DFT results

Stillinger-Weber (force field) predicts that ZnHg5Se5Te in P3 has an average volume per atom of 28.0 Å³ per atom.
rVV10 predicts that C14H14Cl2N2O4Pt in C2/c (at 1.5 GPa) has an average volume per atom of 9.9 Å³ per atom. In the lab, C14H14Cl2N2O4Pt (C2/c) at ambient pressure shows a volume of 10.99 Å³/atom (150 K, diffraction).
DFT (PBEsol) predicts that Ta2WMoCo8 in P3m1 has an average volume per atom of 11.9 Å³ per atom.
rev-vdW-DF2 predicts that HfPt2S6 in P-31m has an average volume per atom of 20.8 Å³ per atom.
r2SCAN meta-GGA predicts that In7Te10 in R32 (+1.5% biaxial strain in the (0001) plane) has an average volume per atom of 38.9 Å³ per atom. When unstrained In7Te10 (R32) is measured, the volume is 35.52 Å³/atom (diffraction).
PET-OMat-S (machine-learned potential) gives HfRu2VN4 in P3m1 an average volume per atom of 10.5 Å³ per atom.
DFT (PBEsol) predicts that SrCaIr3Rh in R3m has an average volume per atom of 18.0 Å³ per atom.
SevenNet-0 (machine-learned potential) gives Sn2NiCu4Ag in Pm (-1% biaxial strain in the (010) plane) an average volume per atom of 14.8 Å³ per atom.
HSE06 hybrid DFT gives AlGa2N3 in C222_1 an average volume per atom of 11.0 Å³ per atom.
PET-OMat-S (machine-learned potential) gives Hg4BeSe5 in I-4 (+0.8% biaxial strain in the (100) plane) an average volume per atom of 27.6 Å³ per atom.
DFT (PBEsol) gives RhFe3 in Fm-3m an average volume per atom of 12.1 Å³ per atom.
DFT-LDA predicts that rock-salt YSe in Fm-3m (at 1.5 GPa) has an average volume per atom of 22.0 Å³ per atom. Experimentally, YSe (Fm-3m) at ambient pressure has a volume of 23.76 Å³/atom (diffraction).
r2SCAN meta-GGA predicts that PtPdLa2Ge2N2 in P-4m2 has an average volume per atom of 17.6 Å³ per atom.
PET-MAD-S 1.6 (machine-learned potential) predicts that MgAl2Se2Te2 in C2 has an average volume per atom of 29.1 Å³ per atom.
r²SCAN+D3(BJ) gives Pt3Ta2S6Se4 in P3m1 an average volume per atom of 20.3 Å³ per atom.
GFN1-xTB (tight binding) gives Ga2SiO5 in Pnma (at 9 GPa) an average volume per atom of 11.3 Å³ per atom.
rev-vdW-DF2 gives Sn2TaS4Se2 in P3m1 an average volume per atom of 23.0 Å³ per atom.
GFN1-xTB (tight binding) predicts that In4NP2As in Pm has an average volume per atom of 24.3 Å³ per atom.
HSE06+D3(BJ) gives HgI2 in R-3m an average volume per atom of 34.3 Å³ per atom. Experiment gives HgI2 (P42/nmc) a volume of 39.67 Å³/atom (200 K, diffraction).
PET-OMAD-S (machine-learned potential) gives Sn3Rh6SrAs in P-6m2 an average volume per atom of 17.4 Å³ per atom.
DFT (PBEsol) predicts that PbSnBe2As4 in I-4 (at 3 GPa) has an average volume per atom of 21.5 Å³ per atom.
r²SCAN+D3(BJ) predicts that TiNb3S4Se4 in P3m1 has an average volume per atom of 21.0 Å³ per atom.
SevenNet-0 (machine-learned potential) gives Sc3AlN4 in C2/m an average volume per atom of 10.7 Å³ per atom.
vdW-DF2 predicts that NiCoFe2 in I4/mmm has an average volume per atom of 12.1 Å³ per atom.
r2SCAN meta-GGA predicts that Si3GeSn2 in P3m1 (-2% biaxial strain in the (0001) plane) has an average volume per atom of 24.2 Å³ per atom.
MACE-MPA-0 (machine-learned potential) gives Fe5CoNi in R3m an average volume per atom of 11.6 Å³ per atom.
DFT (PBEsol) predicts that PbO2 in Pnma has an average volume per atom of 13.3 Å³ per atom. Measurements on PbO2 (P42/mnm) find a volume of 13.88 Å³/atom (diffraction).
SOGGA predicts that Sn2Cd2PSb3 in C2 has an average volume per atom of 31.3 Å³ per atom.
DFT (PBEsol) predicts that Nb5W4Co in P4/mmm (-1.5% biaxial strain in the (100) plane) (remark: not the ground state; doubtful) has an average volume per atom of 15.7 Å³ per atom.
DFT (PBEsol) gives Ba6SiGeO2 in P4/mmm an average volume per atom of 29.7 Å³ per atom.
rev-vdW-DF2 predicts that SbTeSe4 in P2/m has an average volume per atom of 26.9 Å³ per atom.
DFT (PBEsol) gives W3HfN2 in P4mm an average volume per atom of 12.4 Å³ per atom.